Simulation summary

GaAl₂BP₄ (P3m1)
functional: PET-MAD-S 1.6 (machine-learned potential)
directionally averaged lattice thermal conductivity κL at 300 K: 23.64 W m⁻¹ K⁻¹
lattice thermal conductivity perpendicular to the c axis at 300 K: 26.39 W m⁻¹ K⁻¹
c-axis component of the lattice thermal conductivity tensor at 300 K: 18.13 W m⁻¹ K⁻¹
average lattice thermal conductivity of the isotopically pure crystal at 300 K: 24.03 W m⁻¹ K⁻¹

SrSnO₃ (C2/m)
functional: PET-OMat-S (machine-learned potential)
directionally averaged lattice thermal conductivity κL at 300 K: 5.193 W m⁻¹ K⁻¹
average lattice thermal conductivity of the isotopically pure crystal at 300 K: 5.213 W m⁻¹ K⁻¹
measured: SrSnO3 (Pnma): thermal conductivity = 4.5 W/(m K) (polycrystal, 295 K)

β-BeO
functional: PET-OMat-S (machine-learned potential)
directionally averaged lattice thermal conductivity κL at 300 K: 184.8 W m⁻¹ K⁻¹
lattice thermal conductivity perpendicular to the c axis at 300 K: 142.4 W m⁻¹ K⁻¹
c-axis component of the lattice thermal conductivity tensor at 300 K: 269.8 W m⁻¹ K⁻¹
average lattice thermal conductivity of the isotopically pure crystal at 300 K: 186.5 W m⁻¹ K⁻¹
measured: BeO (P63mc): thermal conductivity = 260 W/(m K) (ceramic, 293 K), thermal conductivity = 250 W/(m K) (substrate); BeO (bromellite, P63mc): thermal conductivity = 370 W/(m K) (in the basal plane)

ordered Zn₀.₅Cd₀.₅Se (P3m1), (3,3) superlattice
functional: DFT-r2SCAN
directionally averaged lattice thermal conductivity κL at 300 K: 4.523 W m⁻¹ K⁻¹
lattice thermal conductivity perpendicular to the c axis at 300 K: 5.091 W m⁻¹ K⁻¹
c-axis component of the lattice thermal conductivity tensor at 300 K: 3.386 W m⁻¹ K⁻¹
average lattice thermal conductivity of the isotopically pure crystal at 300 K: 4.639 W m⁻¹ K⁻¹

Mg2SeTe (R-3m), at 4 GPa
functional: PET-OMAD-S (machine-learned potential)
directionally averaged lattice thermal conductivity κL at 300 K: 5.088 W m⁻¹ K⁻¹
lattice thermal conductivity perpendicular to the c axis at 300 K: 4.833 W m⁻¹ K⁻¹
c-axis component of the lattice thermal conductivity tensor at 300 K: 5.598 W m⁻¹ K⁻¹
average lattice thermal conductivity of the isotopically pure crystal at 300 K: 5.232 W m⁻¹ K⁻¹

RbLiMgSe₂ (I4̄m2)
functional: DFT-r2SCAN
directionally averaged lattice thermal conductivity κL at 300 K: 1.754 W m⁻¹ K⁻¹
lattice thermal conductivity perpendicular to the c axis at 300 K: 2.187 W m⁻¹ K⁻¹
c-axis component of the lattice thermal conductivity tensor at 300 K: 0.888 W m⁻¹ K⁻¹
average lattice thermal conductivity of the isotopically pure crystal at 300 K: 1.807 W m⁻¹ K⁻¹

ordered Mg₀.₂Hg₀.₈Se₀.₆Te₀.₄ (R3m)
functional: DFT-PBEsol
remark: doubtful: two programs disagree under PBEsol; metallic, and in good metals electrons carry most of the heat; the lattice part leaves out scattering by electrons, so may be too high
directionally averaged lattice thermal conductivity κL at 300 K: 0.993 W m⁻¹ K⁻¹
lattice thermal conductivity perpendicular to the c axis at 300 K: 1.189 W m⁻¹ K⁻¹
average lattice thermal conductivity of the isotopically pure crystal at 300 K: 1.000 W m⁻¹ K⁻¹

ordered HfSn₀.₅Si₀.₅O₄ (Cmm2)
functional: DFT-PBEsol
remark: doubtful: two programs disagree under PBEsol
directionally averaged lattice thermal conductivity κL at 300 K: 7.998 W m⁻¹ K⁻¹
average lattice thermal conductivity of the isotopically pure crystal at 300 K: 8.039 W m⁻¹ K⁻¹

MgGeN₂ (R3̄m)
functional: DFT-PBEsol
remark: doubtful: two programs disagree under PBEsol
directionally averaged lattice thermal conductivity κL at 300 K: 19.17 W m⁻¹ K⁻¹
average lattice thermal conductivity of the isotopically pure crystal at 300 K: 20.22 W m⁻¹ K⁻¹

ordered Sn₀.₂₅Si₀.₇₅ (P2/m)
functional: PET-OMat-S (machine-learned potential)
directionally averaged lattice thermal conductivity κL at 300 K: 29.12 W m⁻¹ K⁻¹
average lattice thermal conductivity of the isotopically pure crystal at 300 K: 31.48 W m⁻¹ K⁻¹

ordered In₀.₂₅Ga₀.₇₅As (Amm2)
functional: PET-OMAD-S+D3(BJ) (machine-learned potential)
directionally averaged lattice thermal conductivity κL at 300 K: 15.01 W m⁻¹ K⁻¹
average lattice thermal conductivity of the isotopically pure crystal at 300 K: 15.12 W m⁻¹ K⁻¹

chalcopyrite CuAlTe₂
functional: PET-OMAD-S (machine-learned potential)
directionally averaged lattice thermal conductivity κL at 300 K: 9.728 W m⁻¹ K⁻¹
lattice thermal conductivity perpendicular to the c axis at 300 K: 9.749 W m⁻¹ K⁻¹
c-axis component of the lattice thermal conductivity tensor at 300 K: 9.687 W m⁻¹ K⁻¹
average lattice thermal conductivity of the isotopically pure crystal at 300 K: 9.928 W m⁻¹ K⁻¹
measured: thermal conductivity = 0.0325 W/(cm K) (chalcopyrite), thermal conductivity = 0.032 W/(cm K) (chalcopyrite)